B1WC gives GaInN2 (P3m1, #156) (under an applied pressure of 6 GPa) a calculated energy band gap of 1.60 eV. As measured, In0.5Ga0.5N (alloy, wurtzite, P63mc) has a band gap of 1.75 eV (film, 295 K, optical absorption).
r²SCAN+D3(BJ) gives wurtzite BP a static relative permittivity of 8.8. In experiments on BP (phase not stated), the static permittivity is 11 (zero frequency).
PET-OMat-S (machine-learned potential) gives Al3InSb4 (P3m1, #156) (+1% (11-20) biaxial strain) a frequency of the lowest Γ-point optical mode (negative values denote imaginary frequencies) of 32.74 cm-1.
HSE06 gives Au2Se4SiZn (I-4, #82) (remark: without LO-TO splitting) a maximum zone-center phonon frequency (no LO-TO splitting) of 391 cm-1.
MACE-MPA-0 (machine-learned potential) predicts that AgScZn2 (F-43m, #216) has a K_0 of 78 GPa.
Stillinger-Weber (force field) predicts that CdHgSe3Zn (Imm2, #44) has a frequency of the lowest Γ-point optical mode (negative values denote imaginary frequencies) of 60.19 cm-1.
r²SCAN+rVV10 predicts that AgLaO8W2 (I-4, #82) has a CBM effective mass of 1.40 m₀.
DD-RSH-CAM predicts that BaHMgSb (P3m1, #156) has a calculated smallest direct gap of 2.731 eV.
PBEsol predicts that BiCsF6Rb2 (R3, #146) (+1% (0001) biaxial strain) has a mean atomic volume of 23.5 Å³/atom.
PBEsol predicts that Al3As4Ga (Pm, #6) has a mean atomic volume of 22.9 Å³/atom.
r2SCAN gives KMg4Sb3 (R-3m, #166) (+1% (0001) biaxial strain) an energy relative to the unstrained structure of 1.661 meV atom⁻¹ and a ⟨σ_∥⟩ (tension positive) of 0.858 GPa.
HSEsol+SOC predicts that Cu2NiW (Pmmm, #47) (with the lattice vectors of WPt2Ni) has a calculated energy band gap of 0.00 eV.
PET-OMat-S (machine-learned potential) gives B6NP5 (Pmm2, #25) a formation energy of -0.36 eV per atom.
MACE-MPA-0 (machine-learned potential) gives BCu2LaZn2 (P4/mmm, #123) (remark: without LO-TO splitting) a maximum zone-center phonon frequency (no LO-TO splitting) of 423 cm-1.
PBEsol gives SSeSi (I2_12_12_1, #24) a mean atomic volume of 23.6 Å³/atom.
rMS-RPBEl predicts that Ga4LaSr (I-4m2, #119) has a mean atomic volume of 24.9 Å³/atom.
PBEsol gives C3Si2Zr (Imm2, #44) (-2.4% (100) biaxial strain) (remark: without LO-TO splitting) a maximum zone-center phonon frequency (no LO-TO splitting) of 829 cm-1.
HSE06 gives Au5Mn (P-62m, #189) (under an applied pressure of 3 GPa) a D(E) averaged from about 0.2 eV below to about 0.2 eV above E_F of 0.262 states/eV per atom, a DOS spin polarization near E_F of -13.32 % and a largest single-site spin moment (m_max) of 4.590 Bohr magnetons.
HSE06 predicts that Ba2Sr3Pd (Immm) (-2.4% biaxial strain in the (001) plane) has a calculated energy band gap of 0.00 eV.
SevenNet-0 (machine-learned potential) predicts that Cd2Cl7K3 (I4/mmm, #139) (remark: without LO-TO splitting) has a maximum zone-center phonon frequency (no LO-TO splitting) of 223 cm-1.
PBEsol gives Ni5Ti (Cmmm, #65) a K_0 of 220 GPa.
PBEsol predicts that F6MnRb2V (Fm-3m, #225) has a frequency of the lowest Γ-point optical mode (negative values denote imaginary frequencies) of 85.80 cm-1.
PBEsol predicts that HfRhSi2 (Pmn21) (on the lattice of HfNiSi2) has an electron-phonon coupling constant λ of 0.640 and a mean free path of electrons at 300 K of 3.489 nm.
PBEsol gives PdAuAgIn (I-4m2) a mean atomic volume of 16.9 Å³/atom.